We ran DFT-r2SCAN on the (100) surface of LaPd2Sb2 (P4/nmm) (4.7 Å film) (remark: doubtful: the average over energy may be far from the value at the Fermi level itself, and can even change the other way) and found that its density of states within about 0.2 eV of the Fermi level is 0.475 states/eV per atom.

We ran DFT-PBEsol on SnWO4 (I41md) and found that its density of states within about 0.4 eV of the Fermi level is 0.416 states/eV per atom.

We ran DFT-r2SCAN on S_C in La3InC (Pm-3m, cubic) (dopant: S, 25%) and found that its density of states within about 0.4 eV of the Fermi level is 0.517 states/eV per atom.

We ran DFT-PBEsol on FeCoPt2 (Pmmm, orthorhombic) and found that its density of states within about 0.2 eV of the Fermi level is 1.019 states/eV per atom, its mean Fermi velocity is 3.060 10⁵ m/s, its spin polarisation near the Fermi level is -59.54 %, its shear modulus (Hill average) is 108.4 GPa, its Young's modulus (Hill average) is 282.4 GPa and its largest spin moment on one atom is 2.918 μB.

We ran DFT (LDA) on the (11-20) surface plane of SnGeSTe (R3m, rhombohedral) (film 8.2 angstroms in thickness) and found that its electron affinity is 4.26 eV.

We ran DFT-PBE on the (10-10) surface plane of Hf2TiC3 (P-3m1, trigonal) (film 11.1 angstroms in thickness) and found that its density of states within about 0.2 eV of the Fermi level is 0.446 states/eV per atom.

We ran r2SCAN+D3(BJ) on MoW2VS8 (Pmm2, orthorhombic) and found that its density is 6.033 g/cm³, its mean distance to the nearest neighbour is 2.378 Å, its lattice constant a is 3.170 Å, its lattice constant b is 12.18 Å, its lattice constant c is 5.497 Å and its mean distance from W to its 6 nearest neighbours is 2.395 Å.

When Co_Fe in Heusler MnFe2Al (Fm-3m, cubic) (1/16 substitution) is calculated with DFT-r2SCAN (remark: not the ground state), the density of states within about 0.4 eV of the Fermi level is 0.924 states/eV per atom, the spin polarisation near the Fermi level is -46.08 %, the net spin moment of the cell is 61.34 μB and the largest spin moment on one atom is 2.927 μB.

When a freestanding sheet of BiTaSe4 (Cm, monoclinic) (1L) is calculated with DFT (LDA) (remark: doubtful: it includes the strain energy of another functional's geometry), the formation energy is -0.34 eV/atom.

Experiment gives undoped Si3N4 (P31c) an optical gap of 5.6 eV (powder, diffuse reflectance edge). We ran DFT-PBE on Fe_Si (site 1 of 2) in alpha-Si3N4 (1/12 substitution) and found that its calculated widest gap near the Fermi level is 2.194 eV and its calculated gap between filled and empty levels is 0.169 eV.

When B_C (next to 6 Ta) in ordered Ta0.5Nb0.5C (P-6m2, hexagonal) (1/16 substitution) is calculated with DFT-PBE, the substitution energy is 0.40 eV.

When neutral V_Na in Na2PtO2 (Immm, orthorhombic) (-1.2% biaxial (001) strain, 35-atom supercell, elemental reference states) is calculated with MACE-MPA-0 (machine-learned potential), the formation energy is 1.38 eV.

When the (11-20) surface plane of GaAlNAs (R3m, rhombohedral) (film 7.1 angstroms in thickness) is calculated with PW91 (remark: doubtful: it includes the strain energy of another functional's geometry), the surface energy is 0.07 J/m2.

We ran DFT (LDA) on Sc2SeTe2 (R-3m) (remark: doubtful: it includes the strain energy of another functional's geometry) and found that its formation energy is -1.36 eV/atom.

When GeTe (R3m) is measured, the electron affinity is 4.2 eV (2e+20 carriers per cm³, from Al-Al2O3-GeTe junction, tunnelling). We ran DFT-PBE on the (11-20) surface plane of rhombohedral GeTe (film 4.2 angstroms in thickness) and found that its electron affinity is 3.95 eV.

When the (100) surface plane of marcasite-type RuTe2 (film 5.3 angstroms in thickness) is calculated with DFT-PBE, the work function is 4.63 eV.

We ran DFT-PBEsol on MoGeSi (I4mm, tetragonal) and found that its lattice constant a is 3.243 Å, its lattice constant c is 8.006 Å, its density is 7.755 g/cm³, its mean distance to the nearest neighbour is 2.616 Å and its shortest distance between two atoms is 2.614 Å.

We ran PBE+D3(BJ) on a neutral S vacancy (next to 3 Hf) in HfMoS4 (P-6m2) (24-atom cell) and found that its density of states within about 0.4 eV of the Fermi level is 0.269 states/eV per atom.

We ran MACE-MPA-0+D3(BJ) (machine-learned potential) on the (100) surface plane of TiSiO4 (Cmmm, orthorhombic) (film 9.4 angstroms in thickness) and found that its surface energy is 1.17 J/m2.

When the (11-20) surface plane of ThCd2 (P6/mmm, hexagonal) (film 15.1 angstroms in thickness) is calculated with r2SCAN+SOC (remark: doubtful), the density of states within about 0.2 eV of the Fermi level is 0.927 states/eV per atom.

In the lab, CdSe (P63mc) shows an ionisation energy of 6.62 eV (photoemission). When the (10-10) surface of wurtzite CdSe (P63mc) (11.2 Å film) is calculated with DFT-PBEsol, the ionization potential is 5.67 eV.

We ran DFT-PBE on neutral Pb_Te in PbCdTe2 (R-3m, rhombohedral) (28-site supercell) and found that its mean outward shift of the defect site's first shell of neighbours is 0.050 Å and its largest shift of a host atom is 0.214 Å.

When HfTiO4 (P21/m) is calculated with DFT-PBE, the shortest distance between two atoms is 1.748 Å.

We ran DFT-PBEsol on In_Sn (next to 6 Ag and 3 Sc) in ScAgSn (P31m, trigonal) (1/9 substitution) and found that its density of states within about 0.4 eV of the Fermi level is 0.342 states/eV per atom.